* ferroelectric LiTaO<sub>3</sub>: r²SCANh theoretical band gap 5.18 eV; vs observed: band gap = 4.8 eV (powder, UV-vis diffuse reflectance)